DFT results

## SnTiSr2O6 [C2/m]
RPBE results
calculated energy gap: 2.85 eV

## ScTlK2Br6 [Fm-3m], on the lattice of K2TlGaBr6
SCAN results
calculated energy gap: 2.89 eV

## WSSe [P3m1]
PBE+D3(BJ) results
calculated energy gap: 0.45 eV
experiment: WSSe (P3m1): optical gap 1.89 eV (film, 1 layer, 4 K, reflectance contrast and photoluminescence)

## Zn6CdCaS8 [P-42m]
r2SCAN meta-GGA results
calculated energy gap: 2.36 eV